Simulation summary

Crystal; Symmetry; Case; Theory; Mean atomic volume [Å³ per atom]; measured
TiMnSb; P4/nmm; -; r2SCAN; 19.4; -
GdIn13TeSe20; P1; -; r2SCAN+rVV10; 27.1; -
Pd2Hg5; Ibam, orthorhombic; -; r2SCAN; 20.3; Pd2Hg5 (P4/mbm): volume = 19.39 Å³/atom (diffraction)
Pb15NiS32; P1; no spin; HSE06; 23.8; -
GaTi4Ge2SbO16; Pmma; -; r2SCAN+rVV10; 10.2; -
ZnGa2GeAsP3; Cmc2_1, orthorhombic; -; r2SCAN; 20.7; -
ordered Mg0.75Zn1.25PtO4; P2, monoclinic; -; HSE06; 11.0; -
ScSe2; P-3m1, trigonal; -; r2SCAN+D4; 24.7; -
Li7Ta7WO24; R3; -; r2SCAN; 10.8; -
Ba2Y2Si2O9; P21/c; -; r2SCAN; 15.4; -
CsNb3O6; P6_3/mcm, hexagonal; -; r2SCAN; 17.2; -
PdPtSe2; P4_2/m, tetragonal; -; r2SCAN; 20.0; -